First-principles data

VSnS3Se (P21/m), sheet, 1 layer | LDA | net spin moment 0.1 μB per atom
Mn2P2S3Te3 (Cm), sheet, 1 layer | rev-vdW-DF2 | net spin moment 0.9 μB per atom
PtCrSb2, (10-10) film, about 7 Å thick | AM05 | net spin moment 0.8 μB per atom
TiNbO₄ (I4̄m2) | RPBE | net spin moment 0.1 μB per atom
PtFe (R-3m), (10-10) surface, 4.7 Å film | PBEsol | net spin moment 1.7 μB per atom
Rb₂NaCoF₆ (Fm3̄m), (1 1 0) facet, slab thickness = 6.1 Å | PBE+U | net spin moment 0.4 μB per atom
Sb₂ScFeO₆ (R3m) | HSE06 (remark: not the ground state) | net spin moment 0.5 μB per atom
Cr3Fe2 (C2/m), (100) surface, 17.1 Å film | PBE (remark: doubtful) | net spin moment 0.6 μB per atom
TiNi2AuZn2 (P4mm), (110) surface, 8.4 Å film | PBE | net spin moment 0.0 μB per atom
Mn₂CoNiP₂ (P2₁/m), (0 1 0) facet, slab thickness = 5.1 Å | revPBE | net spin moment 1.0 μB per atom
MnTe2, (001) film, about 8 Å thick, with Ti for the outermost Mn | r2SCAN | net spin moment 0.3 μB per atom
bcc Fe | PBE | net spin moment 2.2 μB per atom [expt.: saturation moment per atom = 2.2 μB (bulk)]
FeCoNi₂B₂ (Fmm2), (1 1 0) facet, slab thickness = 7.3 Å | PBE | net spin moment 0.6 μB per atom
2H-VS₂, two-dimensional crystal, N = 2 layers | PBE+D3(BJ) | net spin moment 0.3 μB per atom
NiAs-type CrSb, (101̄0) facet, slab thickness = 10.4 Å | PBEsol | net spin moment 1.5 μB per atom
MnFePdNi (P4mm), (110) surface, 5.7 Å film | PW91 | net spin moment 2.0 μB per atom
CoCu₃ (Pm3̄m) | PBE | net spin moment 0.3 μB per atom
ZrVH4 (R-3m) | LAK (remark: doubtful) | net spin moment 0.3 μB per atom
LiLa₂RuO₆ (P2₁/c) | r²SCAN+D3(BJ)-ATM (remark: not the ground state) | net spin moment 0.3 μB per atom
Co₄AlSiO₈ (F4̄3m) | PBE | net spin moment 0.9 μB per atom
CrSiTe₃ (R3̄) | r2SCAN | net spin moment 0.6 μB per atom [expt.: saturation moment per atom = 0.56 μB (single crystal, 2 K, vibrating sample magnetometry)]
CrCl₃ (C2/m), two-dimensional crystal, N = 2 layers | rSCAN | net spin moment 0.8 μB per atom
Co₄Si₃Ge (Im3̄m) | PBEsol | net spin moment 0.3 μB per atom
Co₂Pd (P3̄m1), (112̄0) facet, slab thickness = 6.6 Å | PBE | net spin moment 1.3 μB per atom
EuCd2As2 (P-3m1) | PBE | net spin moment 1.4 μB per atom [expt.: saturation moment per atom = 1.42 μB (trigonal layered, in a saturating field, 2 K, SQUID magnetisation)]
D022 VPd3 (I4/mmm), (100) surface, 5.7 Å film | WC | net spin moment 0.4 μB per atom
Ti3Co3Si2Ge (P-6) | PBE | net spin moment 0.0 μB per atom
CoTi (Pm3̄m) | r2SCAN (remark: doubtful) | net spin moment 0.4 μB per atom
fcc Co | PBEsol | net spin moment 1.6 μB per atom [expt.: saturation moment per atom = 1.7 μB (fcc, bulk phase value)]
Zn₂CdMn₃Te₆ (P312) | PBE (remark: not the ground state) | net spin moment 1.1 μB per atom
CaMnO3 (Pnma), (100) surface, 10.6 Å film | LDA (remark: not the ground state) | net spin moment 0.6 μB per atom
corundum V₂O₃, (0001) facet, slab thickness = 4.7 Å | optB88-vdW | net spin moment 0.8 μB per atom